DFT results

C_As in As2Cu3Fr3 in R-3m, no. 166 (1 in 8) was studied in HSE06, where its calculated largest energy gap near the Fermi level equals 1.125 eV, its calculated E_gap (HOMO-LUMO) equals 1.125 eV, its total magnetization of the cell equals 1 μ_B and its highest spin moment of any atom equals 0.289 μ_B.

Within LDA, AgCu2PS4 in Pmn2_1, no. 31 is found to have a calculated largest energy gap near the Fermi level of 1.047 eV and a calculated E_gap (HOMO-LUMO) of 1.047 eV.

Zn_Cu in CuKTe in P6_3/mmc, no. 194 (1 in 8) was studied in HSE06, where its calculated largest energy gap near the Fermi level equals 0.901 eV and its calculated E_gap (HOMO-LUMO) equals 0.000 eV.

Within HSE06, As_Se in ordered Cd0.75Hg0.25S0.75Se0.25 in Amm2, no. 38 (1 in 4) is found to have a calculated largest energy gap near the Fermi level of 0.733 eV.

Within HSE12, neutral V_Te (site 1 of 4) in Cd6SSeTe4 in P3m1, no. 156 (36-atom cell) is found to have a calculated largest energy gap near the Fermi level of 1.367 eV and a calculated E_gap (HOMO-LUMO) of 1.367 eV.

Within r²SCAN, In6N8SiZn in P-42m, no. 111 is found to have a calculated largest energy gap near the Fermi level of 0.215 eV and a calculated E_gap (HOMO-LUMO) of 0.215 eV.

Ga4GeSe7 in Pc, no. 7 was studied in HISS, where its calculated largest energy gap near the Fermi level equals 2.848 eV and its calculated E_gap (HOMO-LUMO) equals 2.848 eV.

Na_Rb in AsEuRbS3 in P2_1/c, no. 14 (1 in 4) was studied in HISS, where its calculated largest energy gap near the Fermi level equals 3.010 eV, its calculated E_gap (HOMO-LUMO) equals 3.010 eV, its total magnetization of the cell equals 28 μ_B and its highest spin moment of any atom equals 6.946 μ_B. When undoped AsEuRbS3 (P21/c) is measured, the band gap is 2.0 eV.

Within LDA, ordered BeSe0.25Te0.75 in P-4m2, no. 115 is found to have a calculated largest energy gap near the Fermi level of 1.815 eV and a calculated E_gap (HOMO-LUMO) of 1.815 eV.

Within r²SCAN, Tl_Cd in ordered Mg0.75Cd0.25S in P-43m, no. 215 (1 in 8) is found to have a calculated largest energy gap near the Fermi level of 1.749 eV and a calculated E_gap (HOMO-LUMO) of 0.289 eV.

Neutral Rb_Ca in CaMgRb2Sb2 in P-4m2, no. 115 (24-atom cell) was studied in DD-RSH-CAM (remark: doubtful: the k-mesh, or the interpolation on it, may be too coarse), where its calculated largest energy gap near the Fermi level equals 1.115 eV.

Within revPBE0, PdPtS4 in P2_1/c, no. 14 is found to have a calculated largest energy gap near the Fermi level of 2.025 eV and a calculated E_gap (HOMO-LUMO) of 2.025 eV.